AlInSi2S6 (space group Cm) was studied in LDA, where its calculated energy band gap equals 1.00 eV.

Within PBEsol, MgPbSn2Te4 (space group P2/m) is found to have an atomic volume of 30.6 Å^3/atom.

Within r2SCAN, NbRu7 (space group Fmm2) is found to have an electron-phonon resistivity at 300 K of 19.2 μΩ·cm.

Within MACE-MPA-0 (machine-learned potential), WCo2 (space group Cmcm) is found to have a wavenumber of the lowest-lying optical phonon at the Brillouin zone centre (negative if imaginary) of 84.78 1/cm.

MnPt2 (space group Immm) was studied in PBEsol+SOC (remark: not the ground state), where its electronic density of states near the Fermi level (within about 0.2 eV) equals 1.173 states/eV per atom, its largest local magnetic moment (spin contribution) equals 3.482 μ_B and its largest orbital moment magnitude on any atom equals 0.076 μ_B.

CrB-type NbB (+4.5% biaxial strain in the (010) plane) was studied in r2SCAN+SOC, where its atomic volume equals 12.3 Å^3/atom. Experiment gives unstrained NbB (Cmcm) a volume of 11.39 Å³/atom (diffraction).

Within HSE06, Sc3GaInN5 (space group Imm2) is found to have an atomic volume of 11.2 Å^3/atom.

Within evGW0@r2SCAN, Ca4LaB3O10 (space group Cm) (at 10 GPa) is found to have a calculated minimum direct energy gap of 7.389 eV.

Within PBEsol, Mo2RuNi (space group P4/mmm) is found to have a wavenumber of the lowest-lying optical phonon at the Brillouin zone centre (negative if imaginary) of 144.2 1/cm, an e-ph resistivity at 300 K (I ∥ ab) of 13.29 μΩ·cm, a phonon resistivity ρph parallel to c at T = 300 K of 12.11 μΩ·cm, an electron-phonon coupling constant λ of 0.558 and an electron mean free path at 300 K of 7.016 nm.

Within TASK, InGaAl2Sb4 (space group Amm2) is found to have a hole conductivity effective mass (directional harmonic mean) of 0.160 mₑ.

HfSi (space group F-43m) was studied in PBEsol (remark: doubtful: the gap is so narrow that the bands may be crossed or inverted), where its calculated minimum direct energy gap equals 0.035 eV.

Within PBEsol, LuVO4 (space group P2/c) is found to have a calculated density of 7.434 g/cm³, a mean nearest-neighbor separation of 1.845 Å, a unit cell dimension a of 4.857 Å, a unit cell dimension b of 5.271 Å, a unit-cell parameter c of 5.098 Å and a β (conventional cell) of 97.12 °. In the lab, LuVO4 (zircon type, I41/amd) shows a density of 6.23 g/cm³.

Bi2Sb2S2Te3Se (space group Cm) was studied in HSE06+D3(BJ), where its atomic volume equals 28.0 Å^3/atom.

Ca3V2O8 (space group C2/m) was studied in LDA, where its E_f equals -3.19 eV per atom. In the lab, Ca3V2O8 (R3c) shows a formation enthalpy of -3782.5 kJ/mol (298 K).

Within HISS, La2Al2O2Se3S (space group Pmc2_1) (on the lattice of La2Ga2O2Se3S) is found to have a calculated energy band gap of 2.94 eV.

Within PBEsol, Cs4BeAs2 (space group R-3m) is found to have a hole conductivity effective mass (directional harmonic mean) of 1.065 mₑ, a G_Hill of 6.51 GPa, a modulus of elasticity (Hill average) of 16.94 GPa, an elastic stiffness constant C11 of 24.17 GPa and an elastic stiffness constant C12 of 11.35 GPa.